DFT results

Formula & Symmetry & Case & Method & Calculated band gap [eV] & experimental value \\
\hline
C$_{18}$H$_{10}$Cl$_{2}$O$_{2}$S$_{2}$ & No. 2 & at 4 gigapascals & HSE06+D3 & 1.9 & C18H10Cl2O2S2 (P-1) at ambient pressure: optical gap 2.08 eV (295 K, optical spectroscopy) \\
Ba$_{6}$SbP$_{5}$ & No. 157 & - & BLYP & 0.5 & - \\
Fe3CoMn2 & C2/m & +1.6% biaxial strain in the (001) plane & HSEsol & 0.0 & - \\
V$_{2}$MoNi & No. 123 & at 6 gigapascals & PBEsol & 0.0 & - \\